Simulation summary

At the HSE06 level, RbTlIn2S4 (P4/mcc) shows a calculated Eg^dir of 2.95 eV. According to r2SCAN+rVV10, Ge2SiO6 (Pmc21) has a calculated Eg^dir of 3.27 eV. According to r2SCAN+rVV10, CsCa(OH)3 (R3c) has a calculated Eg^dir of 5.11 eV. At the HSE06+D3 level, demicheleite-(Cl) (bismuth sulfide chloride) shows a calculated Eg^dir of 2.58 eV, a calculated fundamental gap including spin–orbit effects of 1.86 eV, a mass per unit volume of 6.26 g/cm³ and a ΔE vs. competing phases of -27 meV/atom. Experimentally, BiSCl (Pnma) has a band gap of 1.89 eV (experimental value quoted from Springer Materials) and a density of 6.04 g/cm³ (298 K, X-ray). According to HSE06, CsTlSn2Te6 (P31) has a calculated Eg^dir of 1.50 eV. At the HSE06 level, BaSrP2Se6 (P21) shows a calculated Eg^dir of 3.19 eV. According to HSE06, PdICl (R-3) has a calculated Eg^dir of 1.73 eV. According to r2SCAN, NiPd2F6 (P42/mnm) has a calculated Eg^dir of 1.62 eV. According to HSE06, Sr2LaVO6 (Cmc21) has a calculated Eg^dir of 4.18 eV. According to HSE06, AgAuIn2Se4 (Pc) has a calculated Eg^dir of 1.79 eV. According to HSE06, ZrIBr (Pmma) has a calculated Eg^dir of 0.97 eV. At the r2SCANh level, KNaLu2O4 (R-3m) shows a calculated Eg^dir of 5.31 eV, a mass per unit volume of 7.02 g/cm³ and a ΔE vs. competing phases of 3 meV/atom. At the HSE06 level, TbErCl6 (P-3) (remark: 4f levels left out) shows a calculated Eg^dir of 5.21 eV. At the PBE level, GdMnO4 (I41/a) shows a calculated Eg^dir of 0.90 eV. According to r2SCAN, europium hydride chloride (P4/nmm) has a calculated Eg^dir of 0.50 eV. At the r2SCAN0 level, boron oxyfluoride (P41) shows a calculated Eg^dir of 10.24 eV, a mass per unit volume of 2.08 g/cm³ and a ΔE vs. competing phases of 40 meV/atom. At the HSE06 level, Li2SnTe2 (P-3m1) shows a calculated Eg^dir of 1.15 eV. At the HSE06 level, RbMn2AlO6 (P-31c) shows a calculated Eg^dir of 4.21 eV. At the HSE06 level, Na2BeSi5O12 (C2) shows a calculated Eg^dir of 7.30 eV. At the HSE06 level, Ag2HgSnSe4 (I222) shows a calculated Eg^dir of 1.26 eV. According to r2SCAN+U, BaCr2F12 (R-3) has a calculated Eg^dir of 0.81 eV. According to HSE06, SrIn2Se4 (I422) has a calculated Eg^dir of 2.69 eV. At the r2SCAN level, aluminum iodate (P63) shows a calculated Eg^dir of 4.09 eV. According to r2SCAN+rVV10, KYZrS4 (Pmma) has a calculated Eg^dir of 1.61 eV. According to r2SCAN+U, CoMn2F6 (C2/c) has a calculated Eg^dir of 3.69 eV. According to HSE06, zinc tetracyanoplatinate (P42/mcm) has a calculated Eg^dir of 5.58 eV. At the HSE06 level, AgCu3Cl4 (C2/m) shows a calculated Eg^dir of 3.07 eV. According to r2SCAN, Tl3FeCl5 (I4/mcm) has a calculated Eg^dir of 0.73 eV. At the HSE06 level, AlAcTeO6 (P312) shows a calculated Eg^dir of 5.57 eV and a mass per unit volume of 6.54 g/cm³. According to HSEsol, Rb2KAs7 (R3) has a calculated Eg^dir of 2.14 eV and a mass per unit volume of 3.31 g/cm³. At the HSE06 level, RbInTeSe (Imm2) shows a calculated Eg^dir of 1.26 eV. At the r2SCAN level, Cs4Pb3P4S15 (P1) shows a calculated Eg^dir of 2.53 eV.